At the r2SCAN level, TaMoC2 (#44) shows a V/N of 11.0 A^3/atom. According to PBE, Ba3HfZr2O9 (#123) has a formation energy from the elements of -3.32 eV per atom. According to LDA, FeCoB (#69) has a net spin moment of 0.87 μB per atom. According to r2SCAN+D3(BJ)-ATM, ordered Hf0.5Zr0.25Ti0.25O2 (#160) (at 8 GPa) has a directional harmonic mean hole mass ⟨1/mh*⟩⁻¹ of 0.745 mₑ. According to LDA, Os2FeSn (#225) has a net spin moment of 0.86 μB per atom. At the PBE level, CoNiTe2 (P-3m1) (at 5 GPa) shows a density of states within about 0.2 eV of the Fermi energy of 0.733 states/eV per atom and a mean Fermi speed of 3.495 10⁵ m/s. At the PBEsol level, Ru5Co (#164) shows a V/N of 12.9 A^3/atom. At the r2SCAN level, C11b Cr2Al shows a density of states within about 0.2 eV of the Fermi energy of 0.771 states/eV per atom and a mean Fermi speed of 3.059 10⁵ m/s. At the LDA level, a sheet of Ga2TeSe (remark: doubtful) shows an EA of 4.28 eV. At the PBEsol0 level, ordered W0.5Mo0.5S1.5Se0.5 (#156) shows a computed band gap Eg of 1.93 eV. According to PBEsol, ScB3N4 (P3m1) has a computed band gap Eg of 1.46 eV. According to PET-OMat-S (machine-learned potential), Cu3Zn2Al (#123) has a c44 of 86.78 GPa. According to PBE, Na3FeO4 (#31) (+1.6% equibiaxial strain in (001), other strain components zero) has a net spin moment of 0.38 μB per atom. At the LDA+SOC level, MoSSe (P-6m2) (-2.4% uniaxial strain along [1-100], other dimensions held) shows a computed band gap Eg of 0.66 eV. Experimentally, MoSSe (P3m1) has an optical gap of 1.68 eV (film, 1 layer, photoluminescence). At the PBEsol level, MgZnO2 (R3m) (+1.6% biaxial strain in the (0001) plane) shows a static k value of 8.0. According to PBE, Ge (#96) has a bulk modulus B of 52 GPa. In experiments on it, the bulk modulus is 76 GPa (Ge-III, st12, pressure derivative fixed at 5, compression). At the PBEsol0 level, ordered Sn0.375Ge0.625 (#156) (+1% equibiaxial strain in (0001), other strain components zero) (remark: doubtful: the step to a band edge, which was taken from another method's bands, may not hold here) shows a computed band gap Eg of 0.18 eV. According to PBEsol, a sheet of CuGaBr4 (+2% biaxial strain in its plane) has an average nearest-neighbor distance of 2.549 Å, a vertical distance between the top and bottom atoms of 2.978 Å, a shortest bond length from Br to its first coordination sphere of 2.475 Å and a maximum first-shell bond length around bromine of 2.692 Å. At the GLLB-SC level, ordered In0.5Ga0.25Al0.25N (#156) (+2.4% uniaxial deformation along [0001]) shows a directional harmonic mean hole mass ⟨1/mh*⟩⁻¹ of 0.422 mₑ. According to Stillinger-Weber (force field), Hg2ZnSe3 (#119) has a bulk modulus B of 56 GPa. At the HSE06@PBE level, B4N3As (#187) shows a computed minimum direct band gap of 0.390 eV. According to rVV10, Ge2ScGaTe5 (P3m1) (at 3 GPa) has a cell parameter a of 4.095 Å, a lattice parameter c of 17.01 Å, a calculated density of 6.037 g/cc, an average nearest-neighbor distance of 2.838 Å and an average of the 6 shortest interatomic distances from the Sc site of 2.914 Å. According to PBE, Nb2Se5 (#139) has a density of states within about 0.2 eV of the Fermi energy of 0.533 states/eV per atom. At the r2SCAN level, Ti2RuCu (P4/mmm) (remark: doubtful: it includes the strain energy of another functional's geometry) shows a formation energy from the elements of -0.43 eV per atom. At the r2SCAN level, ordered MnSe0.5Te0.5 (#10) (+1.5% uniaxial deformation along [001]) shows a maximum first-shell bond length around selenium of 2.859 Å and a ⟨ε⊥⟩ of -0.320 %. At the PBE level, YAlO3 (R-3c) (+2.25% biaxial strain in the (0001) plane) (remark: without LO-TO splitting) shows a highest Γ-point phonon frequency of 698 cm-1. At the PBEsol level, ordered InSb0.25As0.75 (#156) ((0001) biaxial strain, ε = -0.8%) shows a V/N of 29.5 A^3/atom. According to SevenNet-l3i5 (machine-learned potential), Nb (Fm-3m) has a V/N of 18.9 A^3/atom. In experiments on Nb (Im-3m), the volume is 18.07 Å³/atom (diffraction). At the PBEsol level, Fe7PtMnNi5 (#99) (remark: doubtful) shows a formation energy from the elements of -0.03 eV per atom. According to PBEsol, GaAl6P7 (#160) has a CBM effective mass of 0.33 mₑ. At the HSE06@PBE level, zincblende SiC shows a computed minimum direct band gap of 5.766 eV. In the lab, it shows a smallest direct gap of 6.0 eV (cubic, 300 K). At the HSE06 level, rutile HfO2 shows a computed minimum direct band gap of 5.482 eV. In the lab, HfO2 (phase not stated) shows a smallest direct gap of 5.9 eV.